Simulation summary

## V3Mn4Ga (Pmmm)
r²SCAN results
remark: doubtful
density of states within about 0.2 eV of the Fermi level: 0.444 states/eV per atom
spin polarisation near the Fermi level: 24.96 %
largest spin moment on one atom: 3.050 μB
orbital moment of the most magnetic element: 0.010 μB

## Ta3Zr2CN4 (P3m1)
LDA results
formation energy: -1.4 eV per atom

## A-type Gd2O3
DD-r²SCANH results
largest spin moment on one atom: 6.802 μB

## cubic perovskite TlNiF3
PBEsol+DMFT results
largest lasting moment of a d shell in the paramagnet: 1.937 μB
largest instantaneous moment of a d shell: 1.953 μB

## KBa2O6Cl (R-3m)
r²SCAN50 results
calculated smallest direct gap: 7.601 eV
median energy of the optical transitions: 15.97 eV

## ordered AgIn0.5Al0.5STe0.5Se0.5 (P1)
GGA-PBEsol results
calculated band gap: 0.7 eV

## Ti6Ga2C (Fm-3m)
GGA-PBEsol results
magnetic moment: 0.2 μB per atom

## TiSi2-type RuAl2, +2% biaxial strain in the (001) plane, other dimensions held
r²SCAN+rVV10 results
calculated band gap: 0.2 eV
measured: unstrained RuAl2 (Fddd): band gap = 0.3 eV (polycrystal, 95% dense, Arrhenius fit of resistivity above 500 K)

## ordered In0.625Al0.125Ga0.25P0.125As0.875 (Pm), -1.5% biaxial strain in the (100) plane
GGA-PBEsol results
energy relative to the unstrained cell: 4.429 meV/atom
mean in-plane stress, positive in tension: -1.834 GPa

## CH3Cl (P21/c)
TASK results
remark: doubtful: the cells may differ in a second way, such as a distortion that only some of them made, so their differences needn't come from the stated change
hole mass (harmonic mean over directions): 3.048 m_e

## NaAlAs (C2/m), on the lattice of NaInAs
HSE results
calculated smallest direct gap: 1.076 eV

## GeSi2 (P-3m1), +2.4% biaxial strain in the (0001) plane, other dimensions held
r²SCAN0 results
calculated band gap: 1.6 eV

## ScTi5N6 (C2/m), at 4 GPa
GFN1-xTB (tight binding) results
volume: 9 Å³ per atom

## Pt2Ge3 (P-3m1)
GGA-PBEsol results
volume: 18 Å³ per atom

## Ti2NbMoSi4 (Pmmm)
r²SCAN results
density: 5.584 g/cm³
mean distance to the nearest neighbour: 2.551 Å
lattice constant a: 3.498 Å
lattice constant b: 4.509 Å
lattice constant c: 7.484 Å
mean distance from the Mo site to its 12 nearest neighbours: 2.772 Å

## ZrMo2Se4Te2 (Cm), -1.5% biaxial strain in the (010) plane
rVV10 results
density of states within about 0.2 eV of the Fermi level: 0.525 states/eV per atom
energy relative to the unstrained cell: 1.997 meV/atom
mean in-plane stress, positive in tension: -0.832 GPa

## ZrSeTe (P3m1)
rev-vdW-DF2 results
volume: 28 Å³ per atom

## ordered Mg1.75Cd0.25Si (P-43m), +2.25% shear strain between [110] and [001]
GGA-PBEsol results
energy relative to the unstrained cell: 1.350 meV/atom
shear stress: 0.937 GPa

## Ca3YNP2 (Immm), +0.75% uniaxial strain along [001]
PET-OMat-S+D3(BJ) (machine-learned potential) results
volume: 22 Å³ per atom

## RhCuF6 (Cm)
r²SCAN+rVV10 results
volume: 12 Å³ per atom

## Sc3CrHf3N8 (R-3m)
BLYP results
calculated band gap: 0.0 eV

## TiAg (Pm-3m)
EAM (force field) results
elastic constant C11: 121.7 GPa
elastic constant C12: 125.7 GPa
elastic constant C44: 70.57 GPa

## K2HgSnS4 (C2)
LDA results
electron effective mass: 0.31 electron masses

## wurtzite ZnS (P63mc), +1.2% shear strain between [1-100] and [11-20]
GGA-PBEsol results
hole mass (harmonic mean over directions): 0.463 m_e
energy relative to the unstrained cell: 0.280 meV/atom
shear stress: 0.401 GPa
measured: unstrained ZnS (P63mc): hole mass = 1.4 m_e (along c, top)